With DFT (PBEsol), we obtain for orthorhombic Ce4Se3O4 (Amm2, No. 38) a maximum site-projected spin moment of 0.653 μB. Calculations on rhodochrosite (manganese(II) carbonate) (+1% [11-20] uniaxial strain) with DFT (PBE) yield a maximum site-projected spin moment of 4.455 μB. In the lab, unstrained MnCO3 (calcite, R-3c) shows an ordered moment of 5 μB (for Mn). With r2SCAN meta-GGA, we obtain for orthorhombic K3MgFe2F9 (Cmmm, No. 65) a maximum site-projected spin moment of 3.710 μB. With r2SCAN meta-GGA, we obtain for cubic MgMn2Se4 (Fd-3m, No. 227) (FM ordering) a maximum site-projected spin moment of 3.792 μB. Calculations on rhombohedral lanthanum orthoferrite (R3m, No. 160) with r2SCAN meta-GGA yield a maximum site-projected spin moment of 3.918 μB. When LaFeO3 (orthorhombic perovskite, Pnma) is measured, the ordered moment is 4.6 μB (for Fe). Calculations on tetragonal chromium niobate (I-4m2, No. 119) with HSEsol yield a maximum site-projected spin moment of 2.885 μB. Calculations on ZnCr2O4 (Fd-3m) (spins ferromagnetic) with r2SCAN meta-GGA yield a maximum site-projected spin moment of 2.737 μB. With DFT (PBE), we obtain for Cr8PdSi2Sb4 (I-42m) a maximum site-projected spin moment of 1.400 μB.